Simulation summary

ZnMnBaF<sub>6</sub> (space group P312), point defect Va<sub>F</sub> (q = 0), 27-atom supercell, referenced to the pure elements by AM05 => formation energy E<sub>f</sub> 5.33 eV
Hf10Ge7 (space group P-31m), neutral Hf vacancy (site 3 of 3), 34-atom cell, Ge-rich by DFT-PBEsol => formation energy E<sub>f</sub> 1.84 eV
Pt2Cu, (0001) film, about 13 Å thick, with Au for the outermost Pt by DFT-PBEsol => avg. NN distance r<sub>NN</sub> 2.645 Å, vertical distance between the top and bottom atoms 11.00 Å, distance from a substituent to the closest unsubstituted atom of the slab 2.703 Å
TaNbCo3Al3 (space group P4mm), neutral Ta-on-Nb antisite, 32-atom cell, from the pure elements by PET-OMat-S (machine-learned potential) => formation energy E<sub>f</sub> 0.17 eV
KRbCl4F2 (space group P4/mmm) by DFT-HSE06 (remark: doubtful) => hole eff. mass (directional harmonic avg.) 2.454 mₑ
Pb<sub>5</sub>Co<sub>2</sub>Gd<sub>2</sub>Si (space group Amm2) by DFT-PBEsol => polycrystalline Poisson's ratio ν (Hill average) 0.388, longitudinal wave velocity of the polycrystalline aggregate 2.996 km/s, transverse elastic wave velocity in the polycrystal 1.284 km/s, Debye temperature Θ<sub>D</sub> from the average sound velocity 151.3 K
In<sub>3</sub>Te<sub>4</sub> (space group P-43m), point defect Bi<sub>In</sub>, substituted fraction x = 1/12 by OFR2 => ΔE<sub>sub</sub> 0.72 eV
Bi<sub>2</sub>CuTi<sub>4</sub> (space group I4/mcm), (101)-oriented surface, 10.9 Å slab by r2SCAN+SOC (remark: doubtful: it includes the strain energy of another functional's geometry) => specific surface energy 1.43 J/m²
InPdCa<sub>4</sub> (space group C2/c), (110)-oriented surface, 14.5 Å slab by PET-MAD-S 1.6 (machine-learned potential) => specific surface energy 0.67 J/m²
ReSrO<sub>3</sub> (space group C2/m), (100)-oriented surface, 12.3 Å slab by DFT-r2SCAN => E<sub>vac</sub> − E<sub>VBM</sub> 3.30 eV
Ta2O5 (space group Pmmn), Zr substituting for Ta, 25% Zr by DD-RSH-CAM => calculated widest DOS gap near the Fermi level E<sub>F</sub> 2.057 eV, calculated E<sub>gap</sub> (HOMO-LUMO) 0.000 eV, net μ<sub>spin</sub> per cell 1 μB, maximum local spin moment 0.371 μB [experimental value: undoped Ta2O5 (Amm2): band gap 4.0 eV (powder, diffuse reflectance)]
Hf4C2SiGe (space group P-6m2) by rMS-RPBEl => density of states within about 0.2 eV of the Fermi energy 0.319 states/eV per atom
Ru2Ni2Cu (space group I4/mmm), (110) surface, 5.5 Å film by DFT-r2SCAN => specific surface energy 2.68 J/m²
BaAu2InBi (space group I-4m2), (100) surface, 7.0 Å film by r2SCAN+D3(BJ)-ATM+SOC (remark: doubtful: it includes the strain energy of another functional's geometry) => specific surface energy 0.71 J/m²
SnIn<sub>2</sub>CaTe<sub>4</sub> (space group P2/m), point defect Cd<sub>In</sub> (site 2 of 2), substituted fraction x = 1/8 by DFT-PBEsol => density of states within about 0.4 eV of the Fermi energy 0.391 states/eV per atom
Pd<sub>2</sub>Mg<sub>4</sub>Ca (space group P4<sub>2</sub>/mnm), (001)-oriented surface, 4.4 Å slab by DFT-r2SCAN (remark: doubtful) => density of states within about 0.2 eV of the Fermi energy 0.445 states/eV per atom